Simulation summary

Q: What does DD-r2SCANH with spin-orbit coupling give for β-TeO₂?
A: The calculated electronic band gap is 4.08 eV.
When it is measured, the optical gap is 3.7 eV (optical absorption).

Q: What does r²SCAN give for ScMgNi₂H₆ (Amm2)?
A: The enthalpy of formation is -0.34 eV atom⁻¹.

Task: estimate the DD-r2SCANH with spin-orbit coupling result for Au₂IBr (P4̄2₁m).
Answer: DD-r²SCANH direct–fundamental gap difference E_g,dir − E_g 0.11 eV

Q: What does r²SCAN give for Mn2Rh5CuSb2 (R3m)?
A: The maximum local magnetic moment is 3.99 μ_B, the J_s is 0.80 T, the absolute spin polarisation at the Fermi level is 45 % and the FM stabilisation energy against the most favourable competing order is 19 meV per magnetic atom.